Calculated properties

We ran DFT (PBEsol) on Ti3CN2 (space group P-3m1) and found that its density of electronic states g(E) within roughly 0.2 eV on either side of the Fermi level is 0.375 states/eV per atom.
We ran SevenNet-l3i5 (machine-learned potential) on IrCo3Si4 (space group R3) and found that its K_0 is 221 GPa.
When LiAuSb (space group P4/nmm, tetragonal) is calculated with r²SCAN+rVV10, the density of states at the Fermi energy is 0.453 states/eV per atom.
When β′-ZnAg (space group Pm-3m) is calculated with DFT (PBE), the elastic stiffness c44 is 54.83 GPa and the Poisson's ratio (Hill) is 0.386. When it is measured, the C44 is 54.8 GPa (ultrasonic pulse-echo data of Matsuo 1980).
We ran PBE0@PBE on NaLiTaNbO6 (space group R3) (-0.5% uniaxial strain along [1-100]) and found that its calculated smallest valence-to-conduction band gap at the same k-point is 5.813 eV.
When ZnGe2HfO5 (space group P3m1) is calculated with rev-vdW-DF2, the calculated smallest valence-to-conduction band gap at the same k-point is 0.223 eV.
We ran PBE+D3(BJ) on WMoS2Se2 (space group P-6m2, hexagonal) and found that its lowest zone-centre optic mode frequency (negative when imaginary) is 32.60 1/cm.
When MnGa2S4 (manganese thiogallate) (space group I-4, tetragonal) (spins alternating (101) planes) is calculated with DFT (PBEsol), the mean atomic volume is 21.1 Å3/atom. In the lab, MnGa2S4 (C2/c) shows a volume of 20.77 Å³/atom (diffraction).